Simulation summary

Calculations on antiperovskite Mn4N (Pm-3m) (at 6 GPa) with r2SCAN (remark: without LO-TO splitting) yield a top optical phonon of 577 cm-1.

With r2SCAN+rVV10, we obtain for Mo3SnSe2Te6 (P3m1) (remark: without LO-TO splitting) a top optical phonon of 309 cm-1.

With PBEsol, we obtain for ordered In0.8Ga0.2Sb (I-4) (remark: without LO-TO splitting) a top optical phonon of 200 cm-1.

Calculations on Ag3V (Pm-3m) with HSE06 (remark: without LO-TO splitting) yield a top optical phonon of 181 cm-1.

Calculations on CdNaRbO2 (C2/m) with B3LYP (remark: without LO-TO splitting) yield a top optical phonon of 459 cm-1.

With HSE06, we obtain for Pd2Cd3 (P-3m1) (remark: without LO-TO splitting) a top optical phonon of 173 cm-1.

Calculations on MgSiN2 (I-42d) (at 15 GPa) with r2SCAN (remark: without LO-TO splitting) yield a top optical phonon of 947 cm-1. In experiments on MgSiN2 (wurtzite-derived orthorhombic, Pna21) at ambient pressure, the highest zone-centre phonon is 1026 cm⁻¹ (powder, Raman).

With PBEsol, we obtain for SnInLaCa (F-43m) (remark: without LO-TO splitting) a top optical phonon of 161 cm-1.

Calculations on Zn4CdS3Te2 (R3m) with PBEsol (remark: without LO-TO splitting) yield a top optical phonon of 329 cm-1.

With BEEF-vdW, we obtain for Au4K6BrCl (I4/mmm) (remark: without LO-TO splitting) a top optical phonon of 143 cm-1.

Calculations on Zn3Hg2S3Te2 (R3m) with PBEsol (remark: without LO-TO splitting) yield a top optical phonon of 317 cm-1.

With PBEsol, we obtain for Cr3N (P6_322) (remark: without LO-TO splitting) a top optical phonon of 703 cm-1.

Calculations on Zr8AgAuIn2 (C2/m) with PBEsol (remark: without LO-TO splitting) yield a top optical phonon of 218 cm-1.

Calculations on MgZnCd2Te4 (Cm) with r2SCAN (remark: without LO-TO splitting) yield a top optical phonon of 259 cm-1.

Calculations on Ga2AlZn3Y6 (Immm) (+3.6% strain applied along the [001] axis) with PBEsol (remark: without LO-TO splitting) yield a top optical phonon of 265 cm-1.

Calculations on aluminum antimonide (AlSb) (P6_3/mmc) ((0001) plane strained biaxially by +1%) with HSEsol (remark: without LO-TO splitting) yield a top optical phonon of 309 cm-1. Experiment gives unstrained AlSb (F-43m) a highest zone-centre phonon of 319 cm⁻¹ (infrared reststrahlen reflectivity).